Q: What does DFT-HSE06 give for the (11-20) surface of In2PSb (P3m1) (4.4 Å film)?
A: The ionization potential is 5.65 eV.

Q: What does DFT (LDA) give for an isolated sheet of α-germanium(II) selenide (thickness 1 layer)?
A: The ionization potential is 4.77 eV.
In the lab, GeSe (orthorhombic (GeS-type, Pnma)) shows an ionisation energy of 5.47 eV (photoemission).

Task: estimate the DFT-PBEsol result for YAlInN3 (11-20) (P3m1) (thickness t = 8.1 Å).
Answer: ionization potential 3.95 eV

Task: estimate the r2SCAN+rVV10 result for InAlO3 (10-10) (P6_3/mmc) (thickness t = 8.5 Å).
Answer: ionization potential 5.94 eV

Q: What does PBE+D3(BJ) give for an isolated sheet of HfSn2S6 (C2/m) (2L)?
A: The ionization potential is 6.57 eV.

Q: What does DFT-PBE give for the (010) surface of brookite TiO2 (Pbca) (9.3 Å film)?
A: The ionization potential is 7.90 eV.
As measured, TiO2 (anatase, I41/amd) has an ionisation energy of 7.3 eV (valence band maximum relative to vacuum).

Q: What does DFT (LDA) give for lithium aluminium oxide (001) (P4_12_12) (thickness t = 7.8 Å)?
A: The ionization potential is 6.63 eV.

Task: estimate the DFT-PBEsol result for matlockite-type SrFBr (100) (P4/nmm) (thickness t = 10.5 Å).
Answer: ionization potential 5.82 eV

Task: estimate the DFT-PBE result for barium zirconium oxide (100) (I4/mcm) (thickness t = 11.9 Å).
Answer: ionization potential 5.86 eV

Q: What does DFT-HSE06 give for GaAlAsSb (11-20) (P3m1) (thickness t = 4.2 Å)?
A: The ionization potential is 5.85 eV.

Task: estimate the DFT-HSE06 result for a neutral Sn monovacancy (V_Sn) in a sheet of stannic selenide (with +0.5% equibiaxial in-plane strain applied to a 36-atom cell).
Answer: ionization potential 6.27 eV

Task: estimate the r2SCAN+rVV10 result for an isolated sheet of tin(II) oxide (Pmn2_1) (4L).
Answer: ionization potential 5.22 eV
As measured, SnO (P4/nmm) has an ionisation energy of 4.65 eV (film, p-type, measured in air, photoelectron spectroscopy in air).

Task: estimate the DFT (LDA) result for ordered In0.75Ga0.25Te (100) (I-42m) (thickness t = 8.2 Å).
Answer: ionization potential 5.09 eV

Q: What does DFT-r2SCAN give for Cd3Hg2S3Se2 (11-20) (R3m) (thickness t = 4.3 Å)?
A: The ionization potential is 5.87 eV.

Task: estimate the DFT-HSE06 result for an isolated sheet of cadmium diiodide.
Answer: ionization potential 7.10 eV

Task: estimate the DFT-r2SCAN result for NbVO5 (010) (Cm) (thickness t = 5.6 Å).
Answer: ionization potential 6.84 eV